Simulation summary

## Li3N (P6/mmm)
r²SCAN results
harmonic mean of the directional hole effective masses: 1.399 m0

## orthorhombic Na4Mg2SeS3 (Fmm2)
PBE0@PBE results
theoretical bandgap energy: 4.31 eV

## tetragonal HfZrNbN3 (I4mm), (001)-plane biaxial strain: -0.8%
SevenNet-l3i5 (machine-learned potential) results
atomic volume: 11.6 Å3/atom

## PbGeCTe (R3m)
LDA results
atomic volume: 21.0 Å3/atom

## YGaN2 (P-3m1)
PET-OMat-S (machine-learned potential) results
remark: without LO-TO splitting
highest optical phonon frequency at Γ: 609 cm^-1

## SiC (P63/mmc), -2% uniaxial strain along [11-20]
CHGNet 0.3.0 (machine-learned potential) results
remark: without LO-TO splitting
highest optical phonon frequency at Γ: 693 cm^-1
experimental value: unstrained SiC (3-layer polytype, F-43m): highest zone-centre phonon = 795 cm⁻¹ (Raman)

## tetragonal Y2NiIn8 (P4/mmm)
GGA-PBE results
a: 4.631 Å
cell parameter along the c axis: 12.11 Å

## Y2AgGa (P4/mmm)
GGA-PBEsol results
a: 3.491 Å
cell parameter along the c axis: 7.365 Å
ρ: 6.574 g/cm3
average nearest-neighbor distance ⟨dNN⟩: 3.071 Å
distance from silver to the closest atom in its first coordination shell: 3.097 Å
maximum first-shell bond length around silver: 3.097 Å

## Ho3Ni4Bi8 (Pbam)
GGA-PBE results
atomic volume: 24.2 Å3/atom

## trigonal YScInN3 (P3m1)
optB88-vdW results
formation enthalpy: -1.31 eV/atom

## SrPbTi2O6 (P4/mmm), -1% biaxial strain in the (001) plane
r²SCAN results
remark: doubtful
harmonic mean of the directional hole effective masses: 0.841 m0

## trigonal CaCd2Sb2 (P-3m1)
GGA-PBEsol results
elastic stiffness constant C44: 13.32 GPa
Voigt-Reuss-Hill Poisson ratio ν_VRH: 0.312
aggregate compressional wave velocity VP: 3.443 km/s
polycrystalline transverse sound velocity: 1.798 km/s
elastic Debye temperature θD: 197.9 K

## orthorhombic HfW2TiO8 (Cmmm)
WC results
mean density of states in a window of roughly ±0.4 eV centred on EF: 0.399 states/eV per atom

## monoclinic Ge2Sn5C5 (Cm)
PET-OMAD-S (machine-learned potential) results
remark: doubtful: it relaxed to a cell whose proportions differ from the given one's by over 8%; without LO-TO splitting
highest optical phonon frequency at Γ: 1124 cm^-1

## HfCo3B4 (P63/m)
GGA-PBE results
a: 7.243 Å
cell parameter along the c axis: 3.211 Å

## monoclinic ZrSnSe4 (C2/m), +2% [001] uniaxial strain
rVV10 results
mean density of states in a window of roughly ±0.2 eV centred on EF: 0.254 states/eV per atom